Calculated properties

PbLa2Sb2Te3 in P4/nmm, No. 129 by r2SCAN+rVV10 => volume per atom 31.7 Å3/atom
TaVO4 in P21212, No. 18 by r2SCAN+rVV10 => volume per atom 10.9 Å3/atom
Ba3(O2)4 in P21/m, No. 11 by r²SCAN => volume per atom 17.4 Å3/atom
Zn3GaO4 in I-42m by r²SCAN => volume per atom 12.2 Å3/atom
NaCr4Ru(CO)20(C2HNF2)3(CN)F2 in P1 by r2SCAN+rVV10 => volume per atom 13.8 Å3/atom
Pt8Cu7In3 in Cmmm, No. 65 by vdW-DF-cx => volume per atom 14.5 Å3/atom
BeSiB2N4 in Pc, No. 7 by HSE => volume per atom 7.0 Å3/atom
Rb2GdScO4 in Pnnm, No. 58 by r2SCAN+rVV10 => volume per atom 15.9 Å3/atom
L10 iron platinum in P4/mmm, No. 123 by r²SCAN => volume per atom 13.9 Å3/atom [experimental value: volume 13.80 Å³/atom (diffraction)]
Cd3SnSF6 in R3m, No. 160 by r²SCAN => volume per atom 15.2 Å3/atom
AlPO4 in I41/a by r²SCAN => volume per atom 11.1 Å3/atom [experimental value: AlPO4 (P3221): volume 12.88 Å³/atom (298 K, diffraction)]
Ta7Hg2C6 in P-3m1 by r²SCAN => volume per atom 13.0 Å3/atom
GaBrCl in C2/m, No. 12 by rev-vdW-DF2 => volume per atom 29.8 Å3/atom
VRhGa2 in P4/nmm, No. 129 by r²SCAN => volume per atom 14.0 Å3/atom
Ag37Pb2 in P-3, No. 147 by r²SCAN => volume per atom 18.1 Å3/atom
V3Ru8Al3Sn2 in Pm-3m, No. 221 by r2SCAN+rVV10 => volume per atom 14.0 Å3/atom
Rb2V(PO4)2 in P-1, No. 2 by r2SCAN+U => volume per atom 15.6 Å3/atom [experimental value: Rb2V(PO4)2 (P212121): volume 16.04 Å³/atom (diffraction)]
CsInB2N2 in R-3m, No. 166 by r2SCAN+rVV10 => volume per atom 23.7 Å3/atom
ordered GeSe0.8S0.2 in Cm, No. 8 by r²SCAN => volume per atom 23.4 Å3/atom
RhGe in P21/c by r²SCAN => volume per atom 14.6 Å3/atom [experimental value: RhGe (Pnma): volume 15.01 Å³/atom (diffraction)]
Mo3As in Pm-3n by r²SCAN => volume per atom 15.0 Å3/atom
Sr5W3O14 in Aea2 by r²SCAN => volume per atom 14.3 Å3/atom
Rh4GeAs3 in Pm, No. 6 by r²SCAN => volume per atom 15.4 Å3/atom
Ca2CoSi in R3m by r²SCAN => volume per atom 26.0 Å3/atom
BaZnAl4Si2 in R-3m, No. 166 by r²SCAN => volume per atom 21.6 Å3/atom
Ta2CN in P63/mmc, No. 194 by r²SCAN => volume per atom 11.1 Å3/atom
Pb5Hf4ZrO15 in R3c, No. 161 by r2SCANh => volume per atom 14.3 Å3/atom
perovskite CeFeO3 by r2SCAN+U => volume per atom 12.0 Å3/atom
HfZrSiN4 in Imma, No. 74 by r²SCAN => volume per atom 11.7 Å3/atom
Bi4HgW3O16 in Cc, No. 9 by r²SCAN => volume per atom 14.1 Å3/atom
Ni3MnO6 in R3 by HSE => volume per atom 9.2 Å3/atom
Ta3Te2 in C2/m, No. 12 by r2SCAN+rVV10 => volume per atom 24.1 Å3/atom